Computed values

MgZn₂Se₃ (Imm2); GGA-PBEsol; computed band gap 1.62 eV
Ga₇As₃Sb₄ (Cm); HSE06 hybrid DFT; computed band gap 0.66 eV
M'-type YTaO₄, biaxially strained by -1.5% in the (001) plane; HSE06@PBE; computed band gap 5.96 eV [measured: YTaO4 (P2/c): optical gap 5.1 eV (at an unstated temperature, from absorption and luminescence, on a powder)]
rhombohedral perovskite BiAlO₃, uniaxial [0001] strain of +1.2%; HSEsol; computed band gap 4.13 eV
Cu₂CoSnS₄ (I-42m); GGA-PBE; computed band gap 0.00 eV
ordered Mg₀.₅Zn₀.₅O (P3m1); GGA-PBE; computed band gap 1.83 eV [measured: Mg0.5Zn0.5O (alloy): band gap 4.5 eV (film, metastable solid solution)]
Os₂Al₃ (I4/mmm); GGA-PBE; computed band gap 0.00 eV
Al2RuFeO6 (C2/m); HSE06 hybrid DFT; computed band gap 0.00 eV